Calculated properties

HSE06+D3(BJ) gives HfPt2S3Se3 in P3m1 a computed largest energy gap near the Fermi level of 0.797 eV and a computed HOMO-LUMO gap of 0.797 eV.

DFT (PBEsol) gives In in P4$_1$32, No. 213 a computed VBM–CBM gap of 0.00 eV. Experimentally, In (phase not stated) has a band gap of 0 eV (a metal, no gap).

DFT (PBEsol) gives europium incorporated on the rubidium sublattice (EuRb) (next to 8 Rb and 6 Sb) in Rb$_5$CuSb$_2$ in R-3m, No. 166 (1-in-20 replacement) a lattice parameter a of 6.150 Å, a unit cell dimension c of 28.87 Å, a mean dopant-site bond length (CN = 14) of 4.071 Å and a change in average atomic volume of 2.011 %.

hybrid DFT (HSE06) gives a (1 0 0)-oriented BaLaS$_2$F surface in P4/nmm, No. 129 (4.2 Å thick film) a surface energy σ of 0.51 J/m^2.

DFT (PBEsol) predicts that NbNiAs in Pnma has a formation energy of -0.61 eV atom⁻¹.

DFT (r2SCAN) predicts that a (1 0 0)-oriented Cr$_8$Co surface in I4/mmm, No. 139 (8.4 Å thick film) (remark: doubtful) has a surface energy σ of 2.12 J/m^2.

DFT (LDA) gives a neutral missing silver atom (VAg) (site 4 of 4) in Ag$_4$Al$_7$ in P1, No. 1 (33-atom simulation cell) a near-Fermi-level density of states (DOS, window half-width ≈ 0.4 eV) of 0.332 states/eV per atom.

DFT (PBEsol) predicts that W$_4$Os$_8$Ga$_3$Sn in I4/mmm, No. 139 has a volumetric mass density of 18.32 g/cm3, a ⟨d$_{NN}$⟩ of 2.681 Å, a lattice parameter a of 5.732 Å, a unit cell dimension c of 14.27 Å, a mean Ga–neighbor distance (8 nearest neighbors) of 2.680 Å and a mean Sn–neighbor distance (8 nearest neighbors) of 2.715 Å.

r²SCAN+SOC predicts that Cu$_3$Sn$_2$Bi in P6$_3$/mmc, No. 194 (remark: doubtful: it includes the strain energy of another functional's geometry) has a formation energy of 0.09 eV atom⁻¹.

hybrid DFT (HSE06) predicts that Ti$_4$Co$_5$Ir$_3$ in Pm, No. 6 (remark: doubtful: it relaxed to a cell whose proportions differ from the given one's by over 8%) has a near-Fermi-level density of states (DOS, window half-width ≈ 0.4 eV) of 0.412 states/eV per atom.

DFT (PBEsol) predicts that Hf3Ir5B2 in P4/mbm has a near-Fermi-level density of states (DOS, window half-width ≈ 0.4 eV) of 0.326 states/eV per atom.

r²SCAN+rVV10 predicts that Co substituting for Cu in BaCuPS4 in I-4 (1 in 4) (remark: doubtful: the run may have ended in a false, metastable or unconverged electronic or spin state) has a computed largest energy gap near the Fermi level of 0.778 eV and a computed HOMO-LUMO gap of 0.000 eV.

SCAN+rVV10 predicts that a (10-10)-oriented CeAgPb surface in P6$_3$mc, No. 186 (4.2 Å thick film) (remark: doubtful: it includes the strain energy of another functional's geometry) has a surface energy σ of 1.24 J/m^2.

DFT (PBEsol) gives a neutral antimony interstitial (Sb$_\text{i}$) in Au$_3$Sb$_2$ in P2$_1$/c, No. 14 (30-atom simulation cell) (remark: doubtful: the cell, or its vacuum, may be too small for this result) a near-Fermi-level density of states (DOS, window half-width ≈ 0.4 eV) of 0.415 states/eV per atom.

DFT (PBEsol) predicts that lithium incorporated on the copper sublattice (LiCu) in AgCuIn$_4$ in Cccm, No. 66 (1-in-6 replacement) has a near-Fermi-level density of states (DOS, window half-width ≈ 0.4 eV) of 0.360 states/eV per atom.

DFT (PBEsol) gives WAlO$_4$ in C2/m, No. 12 a formation energy of -2.56 eV atom⁻¹.

AM05 gives lead incorporated on the lithium sublattice (PbLi) (site 1 of 3) in Li$_5$ReO$_6$ in C2/m, No. 12 (1-in-20 replacement) a M$_{tot}$ per cell of 0.998 Bohr magnetons and a largest local magnetic moment (spin contribution) of 0.268 Bohr magnetons.

vdW-DF2 gives Co$_3$Pd$_3$Ni in R3m, No. 160 a computed VBM–CBM gap of 0.00 eV.

DFT (LDA) gives Sb2SeTe2 in C2/m (remark: doubtful: the gap is so narrow that the bands may be crossed or inverted) a computed lowest direct bandgap of 0.071 eV. Experiment gives Sb2SeTe2 (alloy, R-3m) a band gap of 0.24 eV (300 K, infrared transmission).

hybrid DFT (HSE06) predicts that the (10-10) surface of Y6FeSn2 in P-62m (20.9 Å film) (remark: doubtful: it includes the strain energy of another functional's geometry) has a surface energy σ of 1.17 J/m^2.

hybrid DFT (HSE06) gives CaMgIn in P4/nmm, No. 129 (remark: doubtful) a near-Fermi-level density of states (DOS, window half-width ≈ 0.2 eV) of 0.341 states/eV per atom.

hybrid DFT (HSE06) predicts that perovskite GdCrO$_3$ (remark: not the ground state) has a computed VBM–CBM gap of 3.99 eV. Experimentally, it has an optical gap of 3.21 eV (from a Tauc plot for a direct gap, at an unstated temperature, by diffuse reflectance, on a powder).

DFT (PBEsol) gives a neutral zirconium interstitial (Zr$_\text{i}$) in Zr$_2$S$_3$ in P-31c, No. 163 (40-atom simulation cell) a near-Fermi-level density of states (DOS, window half-width ≈ 0.4 eV) of 0.506 states/eV per atom.

r²SCAN+D4 gives an ultrathin sheet of SiSe in Cmc2$_1$, No. 36 (1-layer slab) an ionization potential of 4.98 eV.